Simulation summary

Sn(SO$_3$)(SO$_4$) (P3) was studied in r²SCAN, where its density equals 3.43 g/cm³ and its cohesive energy equals 4.31 eV/atom.
Br|Si3|CH3 at −2.5% strain with 22×10¹² electrons per cm² was studied in LDA (rigid bands), where its Stark shift of the gap equals 21 meV, its gate voltage equals 1.49 V and its capacitance-equivalent thickness equals 1.43 nm.
LaYAl$_2$O$_6$ (Pmc2$_1$) was studied in DD-r²SCANH with spin-orbit coupling, where its calculated band gap equals 6.75 eV.
KPb$_2$(CO$_3$)$_2$F (P6$_3$/mmc) was studied in HSE06+D3, where its calculated least direct gap equals 4.85 eV, its density equals 5.90 g/cm³ and its energy above competing phases equals -5 meV/atom. In the lab, KPb2(CO3)2F (P63/mmc) shows a band gap of 3.9 eV (UV-vis absorption edge) and a density of 5.807 g/cm³ (X-ray density).